Crystal, Symmetry, System, Method, Remark, Result, measured
Mo2Se3Te, P3m1, "neutral Li interstitial, 24-atom cell", rSCAN, -, calculated width of the largest electronic gap close to EF 0.486 eV; calculated highest occupied to lowest unoccupied eigenvalue gap 0.000 eV, "Mo2Se3Te (alloy, P63/mmc): optical gap 1.42 eV (1 layer, photoluminescence peak)"
cubic trigermanium tetranitride (Ge3N4), "I-43d, #220", "neutral H interstitial, in the germanium-rich limit, using a cell of 28 atoms", optB88-vdW, doubtful: it includes the strain energy of another functional's geometry, E_form 1.50 eV, -
(10-10) wurtzite zinc monoselenide surface, "P6_3mc, #186", 6.9 Å thick layer, LDA, doubtful: it includes the strain energy of another functional's geometry, surface formation energy 0.46 J/m^2, "ZnSe (F-43m): surface energy 0.6 J/m² ((110) face, fracture energy, fracture experiments)"
(11-20) trigonal In2AlP2As surface, "P3m1, #156", 4.1 Å thick layer, PBEsol, -, ionization potential 5.52 eV, -
NaLiCo2O4, C2/m, -, PBE, -, V/N 9.0 Å³/atom, -
trigonal In2SeS, "P3m1, #156", "freestanding sheet, 2-layer-thick film", HSE06@PBE, -, calculated energy band gap 1.86 eV, -
cubic MnPd2Li, "Fm-3m, #225", -, PW91, -, net magnetization 1.10 μB/atom, -
cobalt dichloride (CoCl2), -, "Li substituting for Co in a sheet, doped with 8.33% lithium", PBEsol, -, E_vac − EF 6.17 eV, -